First-principles data

Within r2SCAN, C15b MgCu₄Sn is found to have an average self-force constant of Mg of 66 N/m, an average self-force constant of Cu of 107 N/m and an average self-force constant of Sn of 90 N/m.
Ba2 Cl1 P7 (space group P2₁/m) was studied in r²SCAN+rVV10, where its formation enthalpy equals -1.00 eV/atom.
Within r2SCAN, ZnPdTeO6 (space group P-31c) (at 600 K) is found to have a κph ∥ a of 5.2 W/(m·K), a κL,b of 5.2 W/(m·K) and a κ_lat (c axis) of 2.8 W/(m·K).
strontium copper iridium oxide (Sr₃CuIrO₆) (space group C2/c) was studied in r2SCAN, where its net magnetic moment μ equals 0.00 Bohr magnetons per atom. When it is measured, the saturation moment per atom is 0.05455 μB (chain structure of alternating CuO4 plaquettes and IrO6 octahedra, magnetization).
MgCdO2 (space group Cm) was studied in r2SCAN (remark: signs depend on the cell's orientation), where its EO coefficient r62 equals 0.73 pm/V, its EO coefficient r13 equals -0.59 pm/V, its EO coefficient r51 equals -0.37 pm/V and its EO coefficient r33 equals 0.14 pm/V.
Within r²SCAN with spin–orbit coupling, cadmium aluminum bismuth telluride (CdAlBiTe) (space group R3m) (remark: The undoped crystal's own electrons and holes change the coefficient by 10 μV/K or more up to 10¹⁸ per cm³ at 300 K, up to 10¹⁹ at 600 K and up to 10¹⁹ at 900 K, and the second set's often at heavier doping and lower temperature too. Those values, of which some even have their sign reversed, hang on the gap, and on giving electrons and holes the same relaxation time. r2SCAN can close a real gap. HSE06 gives these bands a gap of 0.08 eV) is found to have an intrinsic σ/τ at room temperature of 0.32 ×10¹⁸ per Ω m s, an intrinsic σ/τ at 600 K of 0.84 ×10¹⁸ per Ω m s and an intrinsic σ/τ at 900 K of 1.5 ×10¹⁸ per Ω m s.
Within HSE06 with spin–orbit coupling, free holes in calcium silver bismuth fluoride (CaAgBiF₆) (space group P4₂nm) (remark: The holes are so heavy that they may hop rather than move in bands, which the calculation assumes) is found to have a Seebeck coefficient S at room temperature and doping concentration 1e+18 cm⁻³ of 788 uV/K, a Seebeck coefficient S at room temperature and doping concentration 1e+19 cm⁻³ of 590 uV/K, a Seebeck coefficient S at room temperature and doping concentration 1e+20 cm⁻³ of 392 uV/K and a Seebeck coefficient S at room temperature and doping concentration 1e+21 cm⁻³ of 195 uV/K.
As1 La1 Sr1 Te1 (space group R3m) was studied in r²SCAN with spin–orbit coupling (remark: The undoped crystal's own electrons and holes change the coefficient by 10 μV/K or more up to 10¹⁸ per cm³ at 900 K, and the second set's often at heavier doping and lower temperature too. Those values hang on the gap, and on giving electrons and holes the same relaxation time. r2SCAN usually makes a gap too narrow. HSE06 gives these bands a gap of 1.12 eV), where its intrinsic carrier conc. (T = 600 K) equals 4.3e+15 cm^-3 and its intrinsic carrier conc. (T = 900 K) equals 2.1e+17 cm^-3.
rubidium holmium sulfide (RbHoS₂) (space group R3̄m) was studied in r²SCAN+rVV10, where its phonon free energy Fph(50 K) equals 29 meV/atom, its phonon free energy Fph(100 K) equals 25 meV/atom, its phonon free energy Fph(200 K) equals 4 meV/atom, its phonon free energy Fph(298 K) equals -28 meV/atom, its phonon free energy Fph(600 K) equals -169 meV/atom and its phonon free energy Fph(1000 K) equals -414 meV/atom.
RbGdO2 (space group R-3m) was studied in r2SCAN, where its nearest-neighbour Gd–O distance equals 2.35 angstrom and its nearest-neighbour Rb–O distance equals 2.93 angstrom.
intermetallic Ca₄PtZn₃ (space group Pmm2) was studied in r2SCAN, where its rms Fermi velocity equals 0.47 ×10⁶ m/s, its logarithmic average phonon frequency ω_log equals 11 meV, its Allen–Dynes root-mean-square phonon frequency ω2 equals 14 meV, its λ⟨(ħω)²⟩ equals 75 meV², its median phonon energy weighted by α²F(ω)/ω equals 12 meV and its maximum phonon energy equals 26 meV.
Within HSE06 with spin–orbit coupling, free holes in O2 Se1 Sr2 Te1 Zn2 (space group P3m1) is found to have a Seebeck coefficient S at T = 900 K and doping concentration 1e+18 cm⁻³ of 520 uV/K, a Seebeck coefficient S at T = 900 K and doping concentration 1e+19 cm⁻³ of 322 uV/K and a Seebeck coefficient S at T = 900 K and doping concentration 1e+20 cm⁻³ of 132 uV/K.
The Sr 3d level in intermetallic Sr₅In₂Bi₆ (space group Pbam) (reference: strontium, in space group 225) was studied in r2SCAN, where its binding energy relative to the Fermi level equals 133.46 eV, its shift in binding energy equals -0.74 eV, its initial-state BE shift equals -1.05 eV and its final-state contribution to the CLS equals 0.31 eV.
Within r2SCAN, cubic perovskite BaNbO3 (space group Pm-3m) is found to have a slope of ω(P) for the highest-energy phonon of 7.4 cm-1/GPa, a Grueneisen coefficient of the highest-lying vibrational mode of 2.60, a lowest mode Grüneisen parameter γi, excluding modes below 50 cm-1 of 0.61 and a bulk modulus B of 184 GPa.
Within r2SCAN, S4 Si1 Zn2 (space group I4̄2m) (at 300 K) is found to have a κph ∥ a of 12 W/(m·K), a κL,b of 12 W/(m·K) and a κ_lat (c axis) of 16 W/(m·K).
ferroelectric RbH2PO4 (space group Fdd2) was studied in r2SCAN (remark: signs depend on the cell's orientation), where its piezoelectric strain constant d15 equals 0.4 pC/N, its piezoelectric strain constant d24 equals 0.6 pC/N, its piezoelectric strain constant d31 equals 2.5 pC/N, its piezoelectric strain constant d32 equals 1.1 pC/N and its piezoelectric strain constant d33 equals -2.0 pC/N.
Within r2SCAN, β-WB (space group Cmcm) is found to have an a-axis CTE at room temperature of 7.5 ppm/K, an αb (300 K) of 4.5 ppm/K and a linear thermal expansion coefficient along the c axis at room temperature of 4.7 ppm/K. Experiment gives WB (I41/amd) a linear thermal expansion coefficient of 6.9 10⁻⁶/K (293 to 2478 K, approximate) and a linear thermal expansion coefficient of 6.9 10⁻⁶/K (ceramic).
Within r²SCAN and r²SCAN+rVV10, Pd1 S3 Si1 (space group C2/m) is found to have a static dielectric constant of 7.5.
Within r²SCAN with spin–orbit coupling, free holes in In2 Mg1 Se2 Te2 (space group C2) is found to have a (S²σ/τ)_max at room temperature of 14 ×10¹⁰ W/(m K² s), a (S²σ/τ)_max at T = 600 K of 33 ×10¹⁰ W/(m K² s) and a (S²σ/τ)_max at T = 900 K of 47 ×10¹⁰ W/(m K² s).
indium gallium chromium fluoride (InGaCrF₆) (space group C2) was studied in r²SCAN+U, where its cv at 298 K equals 0.552 J/(g K).
N-type conduction in magnesium tin silicide (Mg₆Sn₂Si) (space group Immm) was studied in r²SCAN with spin–orbit coupling (remark: The undoped crystal's own electrons and holes change the coefficient by 10 μV/K or more up to 10¹⁸ per cm³ at 300 K, up to 10¹⁹ at 600 K and up to 10²⁰ at 900 K, and the second set's often at heavier doping and lower temperature too. Those values hang on the gap, and on giving electrons and holes the same relaxation time. r2SCAN usually makes a gap too narrow. HSE06 gives these bands a gap of 0.26 eV), where its Seebeck coefficient S at T = 600 K and doping concentration 1e+18 cm⁻³ equals -144 uV/K, its Seebeck coefficient S at T = 600 K and doping concentration 1e+19 cm⁻³ equals -294 uV/K, its Seebeck coefficient S at T = 600 K and doping concentration 1e+20 cm⁻³ equals -232 uV/K and its Seebeck coefficient S at T = 600 K and doping concentration 1e+21 cm⁻³ equals -79 uV/K.
sodium magnesium uranium telluride (Na₃Mg₂UTe₆) (space group C2/m) (at 300 K) was studied in r²SCAN+rVV10, where its intragranular κ_lat along the a axis (grain size 100 nm) equals 0.96 W/(m·K), its b-axis lattice thermal conductivity of a single 100 nm grain equals 0.93 W/(m·K) and its c-axis κph within one 100 nm crystallite equals 0.73 W/(m·K).
Within r²SCAN and r²SCAN+rVV10, Al2 Ge1 Te4 (space group I4̄) is found to have a no of 3.144 and a refractive index nc (E ∥ c) of 2.838.
Within r2SCAN, CaRh2B2 (space group Fddd) is found to have a formation enthalpy of -0.70 eV/atom.